First-principles data

Compound, Symmetry, Case, Method, Remark, Average volume per atom [Å^3/atom], lab value
Pd2CaAs2, "I4/mmm, no. 139", biaxially strained by -1.5% in the (001) plane, r²SCAN, -, 18.7, -
Al2Ga3InN6, "R3, no. 146", -, PBEsol, -, 11.7, -
Mo3W3B2P2, "Amm2, no. 38", biaxially strained by +2% in the (001) plane, PBEsol, -, 13.0, -
NbFePb2O6, "P4/mmm, no. 123", +1% uniaxial strain parallel to [001], PBE, not the ground state, 13.1, -
HfZrTi2O8, C222, +1% biaxial strain in the (100) plane, CHGNet 0.3.0 (machine-learned potential), -, 13.2, -
NbLiO3, "P21/c, no. 14", +1% uniaxial strain parallel to [010], PBEsol, -, 12.0, "unstrained NbLiO3 (R3c): volume = 10.63 Å³/atom (293 K, diffraction)"
GaAuSeTe, "R3m, no. 160", -, PBE+D3(BJ), -, 25.0, -
VGaAg2Te4, "I-4, no. 82", -, BLYP, -, 33.5, -
AlInSc2O6, "R3, no. 146", -, MS2, -, 11.1, -
Sn2Ni2TiHf, "Pmn21, no. 31", biaxially strained by +3% in the (100) plane, PBE, -, 19.1, -
AlGaSc2O6, "P-6m2, no. 187", -, SevenNet-0 (machine-learned potential), -, 11.0, -
AlScLa2O6, "P4/mmm, no. 123", -, MACE-MPA-0 (machine-learned potential), -, 12.3, -
TaGa3, I4/mmm, -, PBE, -, 16.1, volume = 16.05 Å³/atom (diffraction)
MoWO6, "P4mm, no. 99", biaxially strained by +1% in the (001) plane, MACE-MPA-0 (machine-learned potential), -, 14.7, -
rock-salt ScN, "Fm-3m, no. 225", -, PBEsol, -, 11.1, volume = 10.94 Å³/atom (diffraction)
GaIn3As4, "Amm2, no. 38", external pressure of 8 GPa, PBE, -, 25.0, -